| Crystal | Symmetry | Case | Functional | Remark | Result | measured |
|---|---|---|---|---|---|---|
| WSSe | - | sheet | PBE+D3(BJ) | doubtful | IP 5.03 eV | - |
| Sb2Se2Te | - | sheet, two layers, parallel, Se over Se | DFT (LDA) | doubtful | conduction band minimum below the vacuum level 4.57 eV | - |
| InGaAl2P4 | Pm | 2 + 2 superlattice | DFT-PBEsol | - | me* 0.37 m₀ | - |
| CaSrSi | Pnma | - | optB88-vdW | doubtful: it includes the strain energy of another functional's geometry | formation energy -0.40 eV/atom | - |
| La2Pt4AlGeSi2 | P4mm | 1 + 1 superlattice | DFT-PBE | - | electronic density of states near the Fermi level (within about 0.4 eV) 0.526 states/eV per atom | - |
| ScInB2O6 | R-3 | superlattice period 1 + 1 | DFT-PBEsol | - | me* 0.68 m₀ | - |
| Be2IBr3 | Cm | - | HSE06@PBE | - | calculated band gap 5.94 eV | - |
| CdHgSTe | P3m1 | - | PET-OMat-S (machine-learned potential) | - | average volume per atom 31.6 Å³ per atom | - |
| TiNbCuRuAl4 | P-4m2 | superlattice period 2 + 2 | DFT-PBEsol | - | electronic density of states near the Fermi level (within about 0.4 eV) 0.626 states/eV per atom | - |
| PbHgTe2 | - | sheet, two layers, parallel, Te over a hollow | r2SCAN+D3(BJ) | doubtful | IP 5.32 eV | - |
| MoWS2Se2 | P-6m2 | superlattice period 1 + 1 | vdW-DF-cx | - | me* 0.63 m₀ | - |
| GaAlSe3 | Cc | - | DFT-PBE | - | me* 0.19 m₀ | - |
| Pd2NiPtGe4 | Pm | superlattice period 2 + 2 | WC | doubtful: it includes the strain energy of another functional's geometry | formation energy -0.47 eV/atom | - |
| Ga2SeS | - | 2D sheet, parallel-stacked bilayer, S on top of Ga | PBE+D3(BJ) | - | calculated minimum vertical band gap 1.754 eV | - |
| TeO3 | R-3c | - | r2SCANh | - | calculated band gap 2.59 eV | optical gap = 3.1 eV (at an unstated temperature, by diffuse reflectance) |
| Be2YNbSiGe | P-3m1 | 2 + 2 superlattice | DFT-r2SCAN | - | formation energy -0.56 eV/atom | - |